DFT results

| Formula | Space group | Case | Method | Result | lab value |
|---|---|---|---|---|---|
| MnCu4In | No. 216 | - | PBEsol | D(E) averaged from about 0.2 eV below to about 0.2 eV above E_F 0.308 states/eV per atom; near-E_F spin polarization 42.54 %; largest local magnetic moment (spin contribution) 3.950 μB | MnCu4In (P63mc): ordered moment = 4.5 μB (for Mn, at 22 K, by neutron diffraction) |
| Sc3GeSe2 | Immm | +1.5% uniaxial strain along [100] | r2SCAN | D(E) averaged from about 0.2 eV below to about 0.2 eV above E_F 0.334 states/eV per atom; energy difference ΔE with respect to the unstrained lattice 1.805 meV atom⁻¹; stress along the uniaxial loading direction (positive for tension) 1.833 GPa | - |
| ordered PbGe0.5Sn0.5 | No. 156 | -1.6% biaxial strain parallel to (0001) | r²SCAN+SOC | D(E) averaged from about 0.2 eV below to about 0.2 eV above E_F 0.160 states/eV per atom | - |
| LaRuRhAs2 | I-4m2 | on the lattice of CaRuRhAs2 | PBEsol | D(E) averaged from about 0.2 eV below to about 0.2 eV above E_F 0.568 states/eV per atom; orientationally averaged unscreened plasma frequency 3.837 eV; Drude ħω_p (ab-plane component) 3.292 eV; c-axis Drude plasma frequency 4.743 eV; orientation-averaged ρλ product 14.50 10⁻¹⁶ Ω m²; ρλ perpendicular to the c-axis 16.91 10⁻¹⁶ Ω m² | - |
| BaFe2C2 | No. 139 | +3% biaxial strain parallel to (001) | PBEsol | D(E) averaged from about 0.2 eV below to about 0.2 eV above E_F 0.499 states/eV per atom; energy difference ΔE with respect to the unstrained lattice 26.62 meV atom⁻¹; average in-plane stress (tensile positive) 10.32 GPa | - |
| SrMg4 | No. 87 | - | r²SCAN+rVV10 | D(E) averaged from about 0.2 eV below to about 0.2 eV above E_F 0.437 states/eV per atom | - |
| Sn2S2SeTe | No. 156 | [1-100] axis strained uniaxially by -0.5% | HSE06+D3(BJ) | D(E) averaged from about 0.2 eV below to about 0.2 eV above E_F 0.127 states/eV per atom; energy difference ΔE with respect to the unstrained lattice 0.155 meV atom⁻¹; stress along the uniaxial loading direction (positive for tension) -0.359 GPa | - |
| Hf2V2W3 | No. 166 | - | r²SCAN+D3(BJ) | D(E) averaged from about 0.2 eV below to about 0.2 eV above E_F 1.079 states/eV per atom | - |
| PdCuS2 | No. 53 | in the PtCuS2 lattice | r2SCAN | D(E) averaged from about 0.2 eV below to about 0.2 eV above E_F 0.280 states/eV per atom | - |
| ScTi3N4 | Pm-3m | - | PBEsol | D(E) averaged from about 0.2 eV below to about 0.2 eV above E_F 0.393 states/eV per atom | - |
| In3AlSb2As2 | No. 160 | under biaxial strain of +2.4% in the (0001) plane, other dimensions fixed | r2SCAN | D(E) averaged from about 0.2 eV below to about 0.2 eV above E_F 0.030 states/eV per atom; energy difference ΔE with respect to the unstrained lattice 12.63 meV atom⁻¹; average in-plane stress (tensile positive) 2.636 GPa | - |
| Heusler NbRu2Ga | - | in the NbRu2Al lattice | vdW-DF-cx | D(E) averaged from about 0.2 eV below to about 0.2 eV above E_F 0.073 states/eV per atom | - |